{"compound": "AgAlO2", "space_group": "Pna21", "system": "Ru substituting for Ag, 1 in 8", "method": "HSE", "remark": "doubtful", "calculated width of the largest electronic gap close to E_F [eV]": 0.708, "total spin moment per cell [μ_B]": 3, "experimental value": "AgAlO2 (Pna21): optical gap = 2.8 eV (give or take 0.1, at an unstated temperature, by diffuse reflectance, on a powder)"}
{"compound": "FeSi-type ruthenium monosilicide", "method": "HSE", "calculated width of the largest electronic gap close to E_F [eV]": 0.775, "calculated HOMO-LUMO gap [eV]": 0.775, "experimental value": "band gap = 0.26 eV (electrical transport)"}
{"compound": "CrPO₄F", "space_group": "No. 15", "method": "GW (G0W0 from r2SCAN)", "calculated width of the largest electronic gap close to E_F [eV]": 0.883}
{"compound": "Ba4Ta2O9", "space_group": "P63/m", "method": "HSE", "calculated width of the largest electronic gap close to E_F [eV]": 5.650, "calculated HOMO-LUMO gap [eV]": 5.650}
{"compound": "Fr₂PtH₄", "space_group": "No. 139", "system": "neutral H-site vacancy, 28-atom simulation cell", "method": "r2SCAN+rVV10", "calculated width of the largest electronic gap close to E_F [eV]": 1.508, "calculated HOMO-LUMO gap [eV]": 0.719}
{"compound": "AgIn₅S₄Se₄", "space_group": "No. 111", "system": "Al-for-In substitution (next to 2 S and 2 Se), substitution level 1/10", "method": "B1WC", "calculated width of the largest electronic gap close to E_F [eV]": 1.198, "calculated HOMO-LUMO gap [eV]": 1.198}
{"compound": "Cd5S2Te3", "space_group": "Imm2", "system": "neutral Te vacancy (site 1 of 2), 30-atom cell", "method": "r²SCAN", "calculated width of the largest electronic gap close to E_F [eV]": 1.170, "calculated HOMO-LUMO gap [eV]": 1.170}
{"compound": "Cu₂GaAlO₄", "space_group": "No. 51", "system": "neutral interstitial F, 32-atom simulation cell", "method": "optB88-vdW", "calculated width of the largest electronic gap close to E_F [eV]": 0.811, "calculated HOMO-LUMO gap [eV]": 0.000, "experimental value": "undoped CuAl0.5Ga0.5O2 (alloy, R-3m): band gap = 2.84 eV (optical absorption)"}
{"compound": "ZnAlNO", "space_group": "No. 29", "system": "C-for-N substitution, substitution level 1/8", "method": "B1WC", "calculated width of the largest electronic gap close to E_F [eV]": 1.641, "calculated HOMO-LUMO gap [eV]": 1.641, "total spin moment per cell [μ_B]": 1, "maximum local spin moment [μ_B]": 0.324}
{"compound": "MgZn₃O₄", "space_group": "No. 12", "system": "Ni-for-Zn substitution (site 2 of 2), x_Ni = 8.33%", "method": "HSE", "calculated width of the largest electronic gap close to E_F [eV]": 2.561, "calculated HOMO-LUMO gap [eV]": 2.561, "total spin moment per cell [μ_B]": 2, "maximum local spin moment [μ_B]": 1.741, "experimental value": "MgZn3O4 (alloy, P63mc): band gap = 3.83 eV (film, optical absorption)"}
{"compound": "GaAlS₂Se", "space_group": "No. 8", "system": "Si-for-Al substitution, substitution level 1/6", "method": "HSE", "calculated width of the largest electronic gap close to E_F [eV]": 1.999, "calculated HOMO-LUMO gap [eV]": 0.000}
{"compound": "wurtzite indium arsenide", "space_group": "No. 186", "system": "Al-for-In substitution, substitution level 1/18", "method": "HSE", "calculated width of the largest electronic gap close to E_F [eV]": 0.531, "calculated HOMO-LUMO gap [eV]": 0.531, "experimental value": "InAs (wurtzite, P63mc): band gap = 0.44 eV (nanostructure, 300 K, polarized photocurrent spectroscopy)"}
{"compound": "Ga₇P₃As₄", "space_group": "No. 44", "system": "neutral As-site vacancy (site 2 of 4), 28-atom simulation cell", "method": "HSE", "calculated width of the largest electronic gap close to E_F [eV]": 0.439, "calculated HOMO-LUMO gap [eV]": 0.000}
{"compound": "BaTeS₃", "space_group": "No. 62", "method": "HSE", "calculated width of the largest electronic gap close to E_F [eV]": 2.769, "calculated HOMO-LUMO gap [eV]": 2.769}
{"compound": "Rb₂Mg₃GeP₄", "space_group": "No. 21", "system": "C-for-P substitution, substitution level 1/16", "method": "HSE", "calculated width of the largest electronic gap close to E_F [eV]": 1.347, "calculated HOMO-LUMO gap [eV]": 1.347, "total spin moment per cell [μ_B]": 1, "maximum local spin moment [μ_B]": 0.470}
{"compound": "Ga₃AlN₄", "space_group": "No. 121", "method": "DD-RSH-CAM", "calculated width of the largest electronic gap close to E_F [eV]": 4.122, "calculated HOMO-LUMO gap [eV]": 4.122, "experimental value": "Al0.25Ga0.75N (alloy): optical gap = 4.2 eV (film, nanostructure, 10 K, approximate absorption edge, waveguide layer in GaN quantum dot heterostructure, photoluminescence excitation)"}
{"compound": "monoclinic Ga2S3", "space_group": "Cc", "system": "Ta substituting for Ga (site 2 of 2), 1 in 12", "method": "r²SCAN", "calculated width of the largest electronic gap close to E_F [eV]": 1.173, "calculated HOMO-LUMO gap [eV]": 0.772, "experimental value": "undoped Ga2S3 (monoclinic, Cc): band gap = 3.05 eV (single crystal, 300 K, thermoreflectance)"}
{"compound": "InGaAl₂N₄", "space_group": "No. 156", "system": "neutral Al on the Ga site (site 1 of 2), 48-atom simulation cell", "method": "HSE", "calculated width of the largest electronic gap close to E_F [eV]": 2.233, "calculated HOMO-LUMO gap [eV]": 2.233}
{"compound": "K₂MgC₂O₆", "space_group": "No. 166", "system": "B-for-C substitution, substitution level 1/8", "method": "DSH", "calculated width of the largest electronic gap close to E_F [eV]": 5.386, "calculated HOMO-LUMO gap [eV]": 4.091, "total spin moment per cell [μ_B]": 1, "maximum local spin moment [μ_B]": 0.282}
{"compound": "GaAl₅As₄Sb₂", "space_group": "No. 3", "method": "AM05", "calculated width of the largest electronic gap close to E_F [eV]": 0.725, "calculated HOMO-LUMO gap [eV]": 0.725}
{"compound": "InAl₂BP₄", "space_group": "No. 5", "method": "GGA-PBEsol", "calculated width of the largest electronic gap close to E_F [eV]": 0.443, "calculated HOMO-LUMO gap [eV]": 0.443}
{"compound": "LiLa₂FeO₆", "space_group": "No. 148", "method": "M08-HX", "remark": "not the ground state", "calculated width of the largest electronic gap close to E_F [eV]": 3.940, "calculated HOMO-LUMO gap [eV]": 3.940, "maximum local spin moment [μ_B]": 3.356}
{"compound": "Cd7Se5Te2", "space_group": "R3m", "system": "Li substituting for Cd (site 7 of 7), 1 in 21", "method": "r²SCAN", "remark": "doubtful", "calculated width of the largest electronic gap close to E_F [eV]": 0.582}
{"compound": "Hf₂ZrS₃Se₃", "space_group": "No. 157", "system": "neutral interstitial Cu, 27-atom simulation cell", "method": "HSE06+D3(BJ)", "calculated width of the largest electronic gap close to E_F [eV]": 1.267, "calculated HOMO-LUMO gap [eV]": 0.000}
{"compound": "KCuHfS₃", "space_group": "No. 63", "system": "neutral Cu-site vacancy, 36-atom simulation cell", "method": "SOGGA", "calculated width of the largest electronic gap close to E_F [eV]": 0.812, "calculated HOMO-LUMO gap [eV]": 0.000, "experimental value": "undoped KCuHfS3 (Cmcm): band gap = 1.7 eV (powder, diffuse reflectance)"}
{"compound": "alpha-zinc orthovanadate", "system": "Co-for-vanadium substitution, substitution level 1/4", "method": "GGA-PBEsol", "remark": "doubtful", "calculated width of the largest electronic gap close to E_F [eV]": 0.650, "experimental value": "undoped Zn3V2O8 (Cmce): band gap = 2.96 eV (powder, UV-vis absorption edge with integrating sphere)"}
{"compound": "Pb₃Cd₅S₆Te₂", "space_group": "No. 8", "system": "Se-for-S substitution (site 2 of 6), substitution level 1/12", "method": "EV93", "calculated width of the largest electronic gap close to E_F [eV]": 1.372, "calculated HOMO-LUMO gap [eV]": 1.372}
{"compound": "Sc₂GeSb₂Te₇", "space_group": "No. 164", "system": "Br-for-Te substitution (next to 3 Sc), substitution level 1/21", "method": "r2SCAN0", "calculated width of the largest electronic gap close to E_F [eV]": 0.352, "calculated HOMO-LUMO gap [eV]": 0.000}
{"compound": "Ag9BS6", "space_group": "P1", "system": "neutral Ag vacancy (site 9 of 9), 32-atom cell", "method": "r²SCAN", "calculated width of the largest electronic gap close to E_F [eV]": 0.755, "calculated HOMO-LUMO gap [eV]": 0.000}
{"compound": "Cs2Li2HfSe4", "space_group": "C222", "system": "neutral Li-on-Hf antisite, 36-atom cell", "method": "HSE", "calculated width of the largest electronic gap close to E_F [eV]": 1.926, "calculated HOMO-LUMO gap [eV]": 0.774, "total spin moment per cell [μ_B]": 3, "maximum local spin moment [μ_B]": 0.546}
{"compound": "Sc2GaAl2N5", "space_group": "R-3m", "method": "HISS", "calculated width of the largest electronic gap close to E_F [eV]": 3.021, "calculated HOMO-LUMO gap [eV]": 3.021}
{"compound": "calcium metagermanate perovskite", "space_group": "No. 62", "system": "Pd-for-Ca substitution, substitution level 1/8", "method": "HSE", "calculated width of the largest electronic gap close to E_F [eV]": 2.859, "calculated HOMO-LUMO gap [eV]": 2.859, "total spin moment per cell [μ_B]": 2, "maximum local spin moment [μ_B]": 1.396}